First-principles data

DFT (r2SCAN) gives fcc aluminum (under an applied pressure of 10 GPa) a calculated bandgap of 0.00 eV. When Al (Fm-3m) at ambient pressure is measured, the band gap is 0 eV (a metal, no gap).
RPBE predicts that tetragonal Al3P2Sb (I-4m2) (ε_biax = +1.6% in the (001) plane) has an electron effective mass m* of 0.37 m0.
DFT (PBE) predicts that rhombohedral germanium telluride (ε_biax = -2% in the (0001) plane) has a volume per atom of 27.9 Å³/atom. Measurements on unstrained GeTe (Fm-3m) find a volume of 26.81 Å³/atom (diffraction).
SevenNet-l3i5 (machine-learned potential) predicts that rhombohedral lithium azide (LiN3) (R-3m) (remark: without LO-TO splitting) has a highest phonon wavenumber at q = 0 (without LO–TO splitting) of 2236 1/cm. Experimentally, LiN3 (C2/m) has a highest zone-centre phonon of 2092 cm⁻¹ (infrared-active asymmetric azide stretch).
DFT-LDA gives α-tin (under an applied pressure of 6 GPa) a volume per atom of 30.9 Å³/atom. Measurements on Sn (Fd-3m) at ambient pressure find a volume of 34.19 Å³/atom (diffraction).
DFT (PBEsol) gives rhombohedral strontium nitride hydride (Sr2NH) (R-3m) a density of 4.100 g/cm³, an average distance from each atom to its closest neighbor of 2.627 Å, a lattice parameter a of 3.773 Å, a c-axis lattice parameter of 18.75 Å and a mean H-site bond distance (CN = 6) of 2.804 Å.
DFT (PBEsol) gives rhombohedral NbMo2B6 (R-3m) a bulk modulus B0 of 308 GPa.
PET-OMAD-S (machine-learned potential) predicts that tetragonal Ga2PN (P-4m2) has a G_Hill of 65.89 GPa, an E_Hill of 165.8 GPa, a stiffness matrix element C11 of 225.5 GPa, a stiffness matrix element C12 of 37.33 GPa, a stiffness matrix element C13 of 84.21 GPa and a stiffness matrix element C33 of 167.8 GPa.
PET-OMAD-S+D3(BJ) (machine-learned potential) predicts that cubic potassium tantalate (KTaO3) (Pm-3m) (ε_biax = +2% in the (001) plane) has an E_strain of 14.62 meV atom⁻¹ and a ⟨σ∥⟩ (tension positive) of 8.982 GPa.
DFT (PBEsol) predicts that L12 ScPd3 (Pm-3m) has a volume per atom of 15.3 Å³/atom. In the lab, it shows a volume of 15.79 Å³/atom (diffraction).
GLLB-SC predicts that tetragonal B3N2As (I-4m2) (ε_biax = -0.8% in the (001) plane) has a calculated bandgap of 0.99 eV.
DFT (PBEsol) gives orthorhombic SnSi3O8 (Immm) an electron effective mass m* of 0.34 m0.
DFT (PBEsol) predicts that AlB2-type HfB2 (P6/mmm) (-0.8% uniaxial strain along [0001]) has a lattice parameter a of 3.132 Å, a c-axis lattice parameter of 3.420 Å, a density of 11.44 g/cm³, an average distance from each atom to its closest neighbor of 2.035 Å, a min. B–1NN distance of 1.808 Å and a maximum distance from B to its first-shell neighbors of 1.808 Å. Experimentally, unstrained HfB2 (P6/mmm) has a = 3.14, c = 3.48 Å (powder). Experimentally, unstrained HfB2 (hexagonal, P6/mmm) has a density of 11.2 g/cm³ (theoretical density).
SevenNet-l3i5 (machine-learned potential) predicts that T2-MgAl2C2 has a volume per atom of 11.6 Å³/atom. Experiment gives MgAl2C2 (P-3m1) a volume of 11.49 Å³/atom (298 K, diffraction).
PET-OMAD-S (machine-learned potential) predicts that beta-Mg3As2 (P-3m1) (remark: without LO-TO splitting) has a highest phonon wavenumber at q = 0 (without LO–TO splitting) of 284 1/cm.
PET-OMat-S (machine-learned potential) gives cubic Al3InP4 (P-43m) a volume per atom of 22.1 Å³/atom.